Computed values

formula; symmetry; system; experiment; theory; result
Mg₃Hg₄Se₇; R3m, No. 160; R3m order with 43% unlike pairs; -; hybrid DFT (HSE06); "crystallographic density Dx 6.025 g/cm3; avg. NN distance rNN 2.616 Å; unit-cell parameter a 4.314 Å; unit-cell parameter c 73.28 Å"
SnB₂O₃F₂; P31m, No. 157; -; a = 4.507 Å (single crystal, single-crystal X-ray diffraction); hybrid DFT (HSE06); "crystallographic density Dx 4.361 g/cm3; avg. NN distance rNN 1.543 Å; unit-cell parameter a 4.510 Å; unit-cell parameter c 4.892 Å; average of the 9 shortest interatomic distances from the Sn site 2.786 Å"
TaPt₆Ga; Amm2, No. 38; -; -; DFT (r2SCAN); "crystallographic density Dx 19.19 g/cm3; avg. NN distance rNN 2.751 Å; unit-cell parameter a 7.874 Å; lattice parameter b 5.591 Å; unit-cell parameter c 16.76 Å"
Na3ClI2; Imm2; -; -; DFT-PBEsol; "crystallographic density Dx 2.588 g/cm3; avg. NN distance rNN 2.804 Å; unit-cell parameter a 4.770 Å; lattice parameter b 14.59 Å; unit-cell parameter c 6.605 Å; average Na-site bond length (first coordination sphere) 2.700 Å"
Sr₄CoNi₃Ga₈; Cm, No. 8; -; -; DFT (r2SCAN); "crystallographic density Dx 5.923 g/cm3; avg. NN distance rNN 2.596 Å; unit-cell parameter a 8.062 Å; lattice parameter b 14.11 Å; unit-cell parameter c 5.986 Å; ∠(a, c) of the conventional cell 109.7 degrees"
Mn₆SSe₄Te; P3m1, No. 156; -; -; DFT-PBEsol; "crystallographic density Dx 4.468 g/cm3; avg. NN distance rNN 2.498 Å; unit-cell parameter a 4.135 Å; unit-cell parameter c 20.21 Å; average of the 4 shortest interatomic distances from the Mn site 2.534 Å"
Ru₅Co; Pmmm, No. 47; -; -; DFT-PBEsol; "crystallographic density Dx 12.14 g/cm3; avg. NN distance rNN 2.572 Å; unit-cell parameter a 2.642 Å; lattice parameter b 3.711 Å; unit-cell parameter c 7.869 Å; average of the 8 shortest interatomic distances from the Ru site 2.623 Å"
Ta₃CP; Cmcm, No. 63; -; -; DFT (r2SCAN); "crystallographic density Dx 13.97 g/cm3; avg. NN distance rNN 2.243 Å; unit-cell parameter a 3.314 Å; lattice parameter b 10.47 Å; unit-cell parameter c 8.023 Å; average of the 2 shortest interatomic distances from the Ta site 2.203 Å"